DFT results

r²SCAN run on NaBaH3 (No. 221) finished: calculated density = 3.54 g cm⁻³, E_hull (compound itself excluded from the hull) = 31 meV/atom, cohesive energy E_c = 2.49 eV/atom
r²SCAN+rVV10 run on Hg4CdO5 (Ama2) finished: shear modulus of elasticity = 14 GPa, modulus of elasticity = 40 GPa
r²SCAN run on K3RuO5 (No. 186) finished: calculated density = 2.97 g cm⁻³, cohesive energy E_c = 3.89 eV/atom
r²SCAN run on TaFe2Ir (F-43m) finished: E_form = -0.3 eV/atom
r²SCAN run on potassium metal (No. 225) finished: magnetic moment = 0.0 μ_B/atom
r²SCAN+U+rVV10 run on iron orthoniobate (No. 12) finished: volume per atom = 13 A^3/atom [expt.: volume = 12.11 Å³/atom (diffraction)]
r²SCAN run on Cs2Mg3Nb2S9 (No. 1) finished: calculated density = 2.71 g cm⁻³, E_hull (compound itself excluded from the hull) = 86 meV/atom
r²SCAN run on scandium trifluoride (No. 221) finished: volume per atom = 16 A^3/atom [expt.: volume = 16.15 Å³/atom (300 K, diffraction)]
r²SCAN run on B2 MnNi (No. 221) finished: incompressibility = 151 GPa
r²SCAN run on Sr2InTaO6 (No. 148) finished: computed band gap = 4.9 eV [expt.: Sr2InTaO6 (P21/c): band gap = 3.84 eV (powder, diffuse reflectance)]
GGA-PBE run on MgTi2B6 (R-3m) finished: calculated density = 3.85 g cm⁻³, cohesive energy E_c = 6.20 eV/atom, N(E_F) = 0.30 per eV per atom
r²SCAN run on YbMnS2 (No. 166) finished: calculated density = 6.21 g cm⁻³, E_hull (compound itself excluded from the hull) = 58 meV/atom, cohesive energy E_c = 4.52 eV/atom, N(E_F) = 0.51 per eV per atom